The (11-20) surface of Mg2PCl [P-6m2] (6.7 Å film) was studied in LDA, where its electron affinity χ equals 3.9 eV.

A (112̄0) slab of Al₂InBP₄ [P3m1] (5.6 Å thick film) was studied in PBE0@PBE, where its electron affinity χ equals 4.2 eV.

Within HSE06@PBE, a sheet of Sb4SSe2Te3 [Cm] (1 layer) (remark: doubtful) is found to have an electron affinity χ of 4.0 eV.

In the lab, SnS2 (2H polytype, hexagonal layered, P-3m1) shows an electron affinity of 4.16 eV (single crystal, (001) face, 300 K, IPES and XPS secondary electron cut-off). A (001) slab of tin disulfide (SnS₂) [Fd3̄m] (5.2 Å thick film) was studied in PBEsol, where its electron affinity χ equals 4.6 eV.

Within PBE+D3(BJ), a (110) slab of AgLiTe [F4̄3m] (6.9 Å thick film) is found to have an electron affinity χ of 3.5 eV.

In the lab, PbS (Fm-3m) shows an electron affinity of 4.6 eV (300 K). A (001) slab of galena (lead sulfide) (5.9 Å thick film) was studied in PBEsol, where its electron affinity χ equals 2.9 eV.

Within PBE+D3(BJ), a sheet of InGaS2 [R3m] (1 layer) (remark: doubtful) is found to have an electron affinity χ of 4.3 eV.

Within LDA, an ultrathin sheet of yttrium oxyiodide (YOI) [P4/nmm] (1-layer) is found to have an electron affinity χ of 3.1 eV.

Measurements on SnS (Pnma) find an electron affinity of 3.65 eV (single crystal, 300 K, XPS and IPES). Within PBE, a (010) slab of tin monosulfide (SnS) [Pnma] (6.0 Å thick film) is found to have an electron affinity χ of 4.2 eV.

Within HSE06@PBE, a film, in (112̄0) orientation, of GaIn₂As₃ (slab thickness ca. 11 Å, Miller indices {110} in the underlying cubic lattice, P substitution at the outermost As positions) is found to have an electron affinity χ of 4.2 eV.

Within HSE06@PBE, a sheet of 2H-WTe2 [P63/mmc] (4 layers) (remark: doubtful: the step to a band edge, which was taken from another method's bands, may not hold here) is found to have an electron affinity χ of 3.4 eV.

Experimentally, the (110) surface of ZnSe (F-43m) has an electron affinity of 4.12 eV ((110) face, photoemission ionisation energy minus band gap). A (110) slab of cubic zinc selenide (12.0 Å thick film) was studied in PBE, where its electron affinity χ equals 4.1 eV.

A sheet of Mo3SeS5 [Cm] (1 layer) was studied in PBE+D3(BJ) (remark: doubtful), where its electron affinity χ equals 3.9 eV.

A (100) slab of AlGa₄P₂As₃ [I4̄m2] (5.9 Å thick film) was studied in PBEsol, where its electron affinity χ equals 5.0 eV.

Within PBE, a (010) slab of Zn₂Cd₃Se₄Te [Cm] (4.3 Å thick film) is found to have an electron affinity χ of 3.7 eV.

Within PBE, a (0001) slab of α-quartz beryllium fluoride (7.0 Å thick film) is found to have an electron affinity χ of 2.8 eV.